rock-salt SrTe in Fm-3m was studied in GW (G0W0 from LDA), where its computed energy gap equals 2.9 eV. As measured, it has a smallest direct gap of 3.6 eV (optical spectroscopy). Hg1 K2 Se4 Si1 in I-4 was studied in PBE+D3(BJ)+U, where its computed energy gap equals 1.5 eV. Within DFT-PBEsol, B4 magnesium selenide (ε_biax = +3% in the (11-20) plane) is found to have a computed energy gap of 2.3 eV. Experiment gives unstrained MgSe (zincblende, F-43m) a band gap of 4.0 eV. Within GW (G0W0 from LDA), SnO2 in P42/nmc is found to have a computed energy gap of 2.0 eV. Experimentally, SnO2 (phase not stated) has a band gap of 3.5 eV (approximate value, undoped n-type). Al1 B2 N4 Sc1 in Pm (cell parameters taken from GaAlB₂N₄) was studied in PBE0, where its computed energy gap equals 4.7 eV. Hf5 N8 Si1 in I-4 (under 8 GPa) was studied in HSE06@PBE, where its computed energy gap equals 2.6 eV. Within GW (G0W0 from PBE), Mg2 Na4 S3 Se1 in Fmm2 (uniaxial strain ε = +4.5% along [010]) is found to have a computed energy gap of 4.1 eV. CdHg2S3 in Imm2 was studied in mBJ, where its computed energy gap equals 1.2 eV. Within DFT-PBEsol, CoPdPt in I4mm is found to have a computed energy gap of 0.0 eV. pyrochlore Y2Ge2O7 in Fd-3m (-1.2% uniaxial strain along [111]) was studied in HSE06@PBE, where its computed energy gap equals 5.1 eV. Within DFT-PBE, MgGeN₂ (magnesium germanium nitride) in P3m1 (remark: doubtful: the gap is so narrow that the bands may be crossed or inverted) is found to have a computed energy gap of 0.1 eV. Experiment gives MgGeN2 (Pna21) a band gap of 4.28 eV (film, optical transmittance). Within HSE06@PBE, elpasolite Cs2NaYF6 in Fm-3m is found to have a computed energy gap of 9.0 eV. Within DFT (r2SCAN), C2 Ca1 Cd1 O6 in R-3 is found to have a computed energy gap of 4.2 eV. ordered WSe₁.₂₅Te₀.₇₅ in Pm was studied in DFT-PBEsol, where its computed energy gap equals 0.9 eV. zinc-blende indium nitride was studied in hybrid DFT (HSE06), where its computed energy gap equals 0.4 eV. As measured, it has a band gap of 0.61 eV (zincblende, direct). Fe1 Mn1 Ni1 in Fmm2 (uniaxial strain ε = -1% along [100]) was studied in DFT-PBE, where its computed energy gap equals 0.0 eV. Cd2 Mg1 S4 Zn1 in P3m1 (ordered, space group P3m1, 10% unlike pairs) was studied in HSE06@PBE, where its computed energy gap equals 2.4 eV. Within HSE06@PBE, monoclinic InGaO₃ in C2/m is found to have a computed energy gap of 3.4 eV. As measured, it has a band gap of 3.3 eV (β-Ga2O3 type, approximate). Br3 Rb1 Zr1 in P6₃/mmc was studied in DFT-PBEsol, where its computed energy gap equals 0.0 eV. NiAs-type chromium monotelluride in P6₃/mmc (FM state) was studied in DFT-PBEsol, where its computed energy gap equals 0.0 eV. When CrTe (B8_1 (NiAs type), P63/mmc) is measured, the band gap is 0 eV (metallic, no gap). BaSr2Sn3O9 in P4/mmm was studied in mBJ, where its computed energy gap equals 2.6 eV. Al3 As1 N1 P1 in P3m1 (ε_biax = +1% in the (0001) plane) was studied in DFT (LDA), where its computed energy gap equals 0.0 eV. SiS2-type beryllium chloride was studied in hybrid DFT (HSE06), where its computed energy gap equals 7.9 eV. Li2TaNbO6 in R3 (+2.4% biaxial strain in the (0001) plane, other dimensions held) was studied in DFT (LDA), where its computed energy gap equals 3.4 eV.